At the DFT (PBEsol) level, a neutral O vacancy in anatase HfO2 (space group I41/amd) (30-atom cell, Hf-rich) shows a ΔEf of 1.4 eV.
At the DFT (PBEsol) level, the neutral Se vacancy (V_Se) (site 2 of 3) in a sheet of ordered Sb2S0.5Se2.5 (20-atom cell) shows a conduction band minimum below the vacuum level of 4.6 eV.
At the DFT (PBEsol) level, the neutral Sn vacancy (V_Sn) (6-fold site) in orthorhombic Sn3GeSi2N8 (space group Imm2) (28-atom cell) shows a mean outward NN displacement Δr around the defect of 0.053 Å and a greatest distance moved by any host atom of 0.115 Å.
According to r²SCAN+rVV10, rhombohedral BN has an effective mass of electrons of 0.48 m_0.
At the DFT (PBEsol) level, a neutral Si vacancy in ZrCuSiAs (space group P4/nmm) (32-atom cell) shows a mean outward NN displacement Δr around the defect of 0.014 Å and a greatest distance moved by any host atom of 0.061 Å.
According to DFT (LDA), monoclinic HfTi2(110) (space group C2/m) (11.5 Å film) has an average nearest-neighbor distance of 2.752 Å, a slab thickness between the outermost nuclei of 10.45 Å and a smallest interatomic separation of 2.648 Å.
According to rSCAN, As substituting for Sn in SnSi5 (space group P3m1) (1 in 4) (remark: doubtful: it includes the strain energy of another functional's geometry) has an energy of substitution of -0.1 eV.
According to DFT (PBE), orthorhombic ordered Sn0.4Si0.1Ge0.5 (space group Imm2) has an electronic density of states near the Fermi level (within about 0.4 eV) of 0.120 states/eV per atom.
At the PBE+D3(BJ) level, a freestanding sheet of rhombohedral Bi2Te3 (space group R-3m) (1 layer) shows an effective mass of electrons of 0.09 m_0.
At the DFT (LDA) level, orthorhombic ordered Zr0.5Ti0.5Si(100) (space group Pmn21) (7.4 Å film) (remark: doubtful: it includes the strain energy of another functional's geometry) shows a γ_surf of 2.2 J/m2.
At the DFT (PBEsol) level, rock salt MgS(001) (13.1 Å film) shows a valence band maximum below the vacuum level of 5.6 eV.
At the PBE+D3(BJ) level, monoclinic NbW2S6 (space group Cm) shows an average layer spacing d_avg of 5.894 Å.
According to PBE+D3(BJ), orthorhombic CaF2(010) (space group Pnma) (3.6 Å film) has a calculated VBM–CBM gap of 7.4 eV. Experiment gives bulk CaF2 (Fm-3m) a band gap of 12.0 eV.
According to DFT (PBEsol), a neutral Co-on-Nb antisite (Co_Nb) in tetragonal NbCo2Al (space group P4/mmm) (32-atom cell) has an electronic density of states near the Fermi level (within about 0.4 eV) of 0.750 states/eV per atom.
According to DFT (PBE), NiAs-type CrTe(11-20) (4.0 Å film) has a work function Φ of 4.2 eV.
At the DFT (r2SCAN) level, a neutral P vacancy (site 1 of 5) in In2GaAl2P5 (space group Cm) (30-atom cell) (remark: doubtful: the moment doesn't fit the electron count, so bands are partly filled on this k-mesh) shows a cell spin magnetic moment of 0.876 μB and a largest on-site spin moment of 0.065 μB.